SiSn (space group R3m) by revTPSS => density of states within about 0.4 eV of the Fermi energy 0.200 states/eV per atom
PtSeTe (space group P3m1), P-on-Se substitution (PSe), x_P = 11.1% by PBE+D3(BJ) => density of states within about 0.4 eV of the Fermi energy 0.312 states/eV per atom
Ti2HfCN2 (space group P3m1) by revTPSS => density of states within about 0.4 eV of the Fermi energy 0.349 states/eV per atom
Hf2V2GeSi (space group P4mm) by PBE => density of states within about 0.4 eV of the Fermi energy 0.454 states/eV per atom
NbWTe2S2, 2D sheet by PBEsol (remark: doubtful) => density of states within about 0.4 eV of the Fermi energy 0.514 states/eV per atom
ScAl (space group R-3m), under +4.5% of biaxial strain in the (111) plane by RPBE => density of states within about 0.4 eV of the Fermi energy 0.582 states/eV per atom
Sr7CaIn2Bi2 (space group Fmm2) by PBE => density of states within about 0.4 eV of the Fermi energy 0.738 states/eV per atom, Ca4InBi–Sr4InBi mixing energy (P4mm endmembers as reference) -11.44 meV per atom
Li2Pt3B (space group P4332) by BLYP => density of states within about 0.4 eV of the Fermi energy 0.352 states/eV per atom
W4MoN5 (space group P-6m2) by PBEsol => density of states within about 0.4 eV of the Fermi energy 0.531 states/eV per atom
NiAs-type SnCu (space group P63/mmc), Co-on-Cu substitution (CoCu), 1/16 substitution by PBE => density of states within about 0.4 eV of the Fermi energy 0.325 states/eV per atom
Fe3NiB2 (space group Fmm2) by revPBE => density of states within about 0.4 eV of the Fermi energy 0.725 states/eV per atom, spin polarization near EF -19.17 %, largest atomic spin magnetic moment 2.043 Bohr magnetons
TaW7N8 (space group Pm), Bi-on-W substitution (BiW) (site 1 of 7), 1/14 substitution by r2SCAN => density of states within about 0.4 eV of the Fermi energy 0.312 states/eV per atom
Heusler TiCo2Sn (space group Fm-3m) by r2SCAN => density of states within about 0.4 eV of the Fermi energy 0.243 states/eV per atom, spin polarization near EF 76.70 %, largest atomic spin magnetic moment 1.239 Bohr magnetons; vs experimental value: ordered moment 1.03 μB (for Co, Moment per Co)
L10 TiAl, B-on-Al substitution (BAl), x_B = 6.25% by r2SCAN => density of states within about 0.4 eV of the Fermi energy 0.753 states/eV per atom
HfZr4C2N3 (space group C2/m) by PBE => density of states within about 0.4 eV of the Fermi energy 0.261 states/eV per atom
AgCuF4 (space group P21/c) by PBE => density of states within about 0.4 eV of the Fermi energy 0.558 states/eV per atom
MgCu2-type BaPd2, neutral missing Ba atom (VBa), cell size N_atoms = 24 by r2SCAN => density of states within about 0.4 eV of the Fermi energy 0.302 states/eV per atom
NbW2Mo2 (space group I4mm), Pb-on-Mo substitution (PbMo) (next to 4 Nb and 4 W), x_Pb = 25% by LDA => density of states within about 0.4 eV of the Fermi energy 0.761 states/eV per atom
CuGaGe2O6 (space group R3), Al-on-Ge substitution (AlGe) (site 1 of 2), 1/8 substitution by PBE => density of states within about 0.4 eV of the Fermi energy 0.187 states/eV per atom
Hf4Co7Ge6 (space group Im-3m), neutral Hf-on-Co antisite (HfCo) (6-fold site), cell size N_atoms = 34 by PBEsol => density of states within about 0.4 eV of the Fermi energy 0.509 states/eV per atom
NbC (space group I4/mmm), neutral C self-interstitial (C_i), biaxially strained by +1.6% in the (001) plane, cell of 32 atoms by PBE => density of states within about 0.4 eV of the Fermi energy 0.361 states/eV per atom
SrAl2Si2 (space group P-3m1), Ga substituting for Al, 1 in 12 by PBEsol => density of states within about 0.4 eV of the Fermi energy 0.164 states/eV per atom
Sn2Si3C4Ge (space group Cm), neutral Sn-on-Si antisite (SnSi) (next to 3 C), cell size N_atoms = 30 by AM05 => density of states within about 0.4 eV of the Fermi energy 0.114 states/eV per atom
bcc Nb by PBE (remark: doubtful) => density of states within about 0.4 eV of the Fermi energy 1.395 states/eV per atom
Au2In3Sn (space group R3m), Cd-on-Sn substitution (CdSn), 1/4 substitution by r2SCAN => density of states within about 0.4 eV of the Fermi energy 0.332 states/eV per atom
BaIn2Al2 (space group Imm2), Si-on-Al substitution (SiAl) (4-fold site), x_Si = 10% by PBEsol => density of states within about 0.4 eV of the Fermi energy 0.314 states/eV per atom
Ti2CN (space group R-3m) by WC => density of states within about 0.4 eV of the Fermi energy 0.317 states/eV per atom
NbWSe2Te2 (space group P-6m2), Ta substituting for W, 11.1% Ta by PBE (remark: doubtful) => density of states within about 0.4 eV of the Fermi energy 0.538 states/eV per atom
GaSnTe2 (space group P4/mmm) by r2SCAN => density of states within about 0.4 eV of the Fermi energy 0.455 states/eV per atom
Ta2VN3 (space group P-6), Hf-on-Ta substitution (Hf_Ta) (6-fold site), x_Hf = 8.33% by AM05 => density of states within about 0.4 eV of the Fermi energy 0.199 states/eV per atom
L12 PtAu3 (space group Pm-3m) by LDA => density of states within about 0.4 eV of the Fermi energy 0.449 states/eV per atom, mixing energy relative to Pt and Au in the Fm-3m structure 35.24 meV per atom
CV2 (space group P-3m1), neutral H in an interstitial position (H_i), biaxially strained by +2.25% in the (0001) plane, cell of 27 atoms by r2SCAN => density of states within about 0.4 eV of the Fermi energy 0.531 states/eV per atom